First-principles data

When Be2Mg2S3Te in Pmmm, orthorhombic is calculated with PET-OMat-S (machine-learned potential), the volume is 17.3 Å³/atom. When IrSiP in Pmn21, orthorhombic (+1.5% equibiaxial strain in (010)) is calculated with DFT (PBEsol), the volume is 15.2 Å³/atom. Experiment gives PdTi (Pm-3m) a volume of 16.08 Å³/atom (diffraction). When PdTi in P4/mmm, tetragonal is calculated with DFT (PBEsol), the volume is 15.3 Å³/atom. When Al2In3Sb3P2 in C2/m, monoclinic is calculated with PET-MAD-S 1.6 (machine-learned potential), the volume is 23.1 Å³/atom. We ran r2SCAN meta-GGA on CoPd4Ni2Cu in P4mm and found that its volume is 13.0 Å³/atom. We ran DFT (PBEsol) on AuCuBa4Si6 in Fmm2, orthorhombic and found that its volume is 24.8 Å³/atom. When ordered Ag3Al0.5Ga1.5 in Cm, monoclinic is calculated with DFT (PBEsol), the volume is 16.4 Å³/atom. When VTi3C2P2 in P-3m1, trigonal is calculated with r²SCAN+D3(BJ), the volume is 12.0 Å³/atom. We ran optPBE-vdW on AuV in P4/mmm, tetragonal (remark: not the ground state; doubtful) and found that its volume is 15.7 Å³/atom. In experiments on unstrained NbSe2 (P-6m2), the volume is 22.24 Å³/atom (diffraction). We ran r²SCAN+D3(BJ) on 1T-NbSe2 in P-3m1, trigonal (-2.4% [11-20] uniaxial strain) and found that its volume is 21.6 Å³/atom. When Ni3YSi2 in P6/mmm, hexagonal is calculated with DFT-LDA, the volume is 13.1 Å³/atom. We ran SevenNet-0 (machine-learned potential) on RbLiRhF6 in P312 and found that its volume is 16.8 Å³/atom. We ran SevenNet-0 (machine-learned potential) on Ag3SO4F in P-43m, cubic and found that its volume is 14.7 Å³/atom. When Al2IrCoBe8 in P-4m2, tetragonal (+0.5% [100] uniaxial strain) is calculated with PET-OMAD-S (machine-learned potential), the volume is 9.1 Å³/atom. When AgPd3Sc2 in P4mm, tetragonal (-1% equibiaxial strain in (001)) is calculated with r2SCAN meta-GGA, the volume is 17.2 Å³/atom. We ran EAM (force field) on Pt2Co9Fe in P3m1, trigonal and found that its volume is 11.7 Å³/atom. When ordered Hf3Te0.75S0.25 in P1, triclinic (+3.6% equibiaxial strain in (001)) is calculated with r2SCAN meta-GGA, the volume is 22.2 Å³/atom. We ran DFT (PBEsol) on PdCo in Pmma, orthorhombic (-3% equibiaxial strain in (001)) and found that its volume is 12.3 Å³/atom. We ran PET-OMat-S (machine-learned potential) on WK4O5 in I4, tetragonal and found that its volume is 18.8 Å³/atom. We ran r2SCAN meta-GGA on Ni2Pt2Co3Mn in P-4m2, tetragonal (4 GPa) and found that its volume is 12.1 Å³/atom. We ran PET-OMat-S (machine-learned potential) on Ag3Pd3InSb in Imm2 (+2.4% biaxial strain in the (010) plane) and found that its volume is 18.4 Å³/atom. When Ni2RhIr7 in P3m1, trigonal (+3% [0001] uniaxial strain) is calculated with HSE06 hybrid DFT, the volume is 13.6 Å³/atom. When HfTa2Si2 in P4/mbm is calculated with MACE-MPA-0 (machine-learned potential), the volume is 16.2 Å³/atom. We ran r2SCAN meta-GGA on CeCo2Al3 in P6/mmm (remark: doubtful) and found that its volume is 16.1 Å³/atom.